DFT results

1. orthorhombic CrNi₂ (space group Cmcm), in the WNi₂ lattice: r²SCAN computed band gap 0.00 eV
2. rhombohedral In₂Al₂P₃As (space group R3m), +1.5% equibiaxial strain in (0001): r2SCAN+D3(BJ) computed band gap 1.29 eV
3. tetragonal AgAlSiTe₄ (space group I4̄): DD-r2SCANH computed band gap 2.08 eV
4. monoclinic SrZnP (space group C2/m): DD-PBE0 computed band gap 1.00 eV
5. CaYAg2Ga4 (space group Amm2): GGA-PBEsol computed band gap 0.00 eV
6. TiTaZn4 (space group P4/mmm): HSEsol+SOC computed band gap 0.00 eV
7. cubic Ni₃Si (space group Pm3̄m), shear strain of +2.25% between the [110] and [001] directions: r2SCAN+rVV10 computed band gap 0.00 eV [experiment: unstrained Ni3Si (Pm-3m): band gap = 0 eV (metallic, no gap)]
8. GaAl3P2Sb2 (space group R3m), +3.6% shear strain between [11-20] and [1-100]: B3PW91 computed band gap 0.71 eV
9. orthorhombic YZn₂Ga₂ (space group Fmmm): HSE12 computed band gap 0.00 eV
10. SnCd4Se5 (space group I-4): DFT-LDA computed band gap 1.36 eV
11. monoclinic RbTaSCl₄ (space group C2): DD-r2SCANH computed band gap 4.79 eV
12. tetragonal V₃Ni₂ (space group I4/mmm), +2% [001] uniaxial strain: r2SCAN+rVV10 computed band gap 0.00 eV
13. hexagonal Co₃Ir (space group P6̄m2): HSE computed band gap 0.00 eV
14. Sn5GeSi3C (space group Cm), at 1.5 GPa: r²SCAN computed band gap 0.00 eV
15. tetragonal YTaO₄ (space group I4₁/amd): DD-RSH-CAM computed band gap 7.40 eV [experiment: YTaO4 (phase not stated): optical gap = 5.1 eV (undoped, absorption and luminescence spectra)]
16. BaSbO3 (space group C2/m), on the lattice of BaBiO3: HSE computed band gap 1.61 eV [experiment: unstrained BaSbO3 (breathing-distorted cubic perovskite, Fm-3m): smallest direct gap = 2.54 eV (powder, 300 K, diffuse reflectance spectroscopy)]
17. BeO (space group P42/mnm): AM05 computed band gap 7.16 eV [experiment: BeO (wurtzite, P63mc): band gap = 10.6 eV]
18. tetragonal Sc₃AgIn₂ (space group P4/mmm): HSE computed band gap 0.00 eV
19. cubic ordered Mg₁.₇₅Zn₀.₂₅Sn (space group P4̄3m): HLE17 computed band gap 0.00 eV
20. Ba2LaNbO6 (space group R-3), +1.6% biaxial strain in the (0001) plane: HISS+SOC computed band gap 5.26 eV
21. triclinic AsF₄ (space group P1), 4.5 GPa: evGW0@r2SCAN computed band gap 8.47 eV
22. orthorhombic Cl₃F (space group Cmc2₁): HSE06+D3 computed band gap 4.41 eV
23. trigonal ScGe₂InSe₅ (space group P3m1), in the ScGe₂BiSe₅ lattice: HSE computed band gap 0.00 eV
24. triclinic GaSe₂ (space group P1̄): DD-r2SCANH computed band gap 1.63 eV
25. K3Lu3Se4S2 (space group C2/m): r2SCAN+D3(BJ) computed band gap 2.50 eV
26. monoclinic Sr₂SnPbBr₈ (space group C2/m): M06-HF computed band gap 8.04 eV
27. tetragonal SrZrRh₂ (space group P4/mmm): HSE computed band gap 0.00 eV
28. hexagonal Sn₂CGe (space group P6₃mc), -3.6% equibiaxial strain in (101̄0): HSE computed band gap 0.00 eV
29. hexagonal YPd₂Al (space group P6₃/mmc), 9 GPa: OFR2 computed band gap 0.00 eV
30. CoNiCuAl3 (space group P3m1): HSE computed band gap 0.00 eV
31. tetragonal MgC₂ (space group P4₂/mnm): HSE computed band gap 3.73 eV
32. monoclinic Co₂CuAl₂ (space group Cm): HISS computed band gap 0.00 eV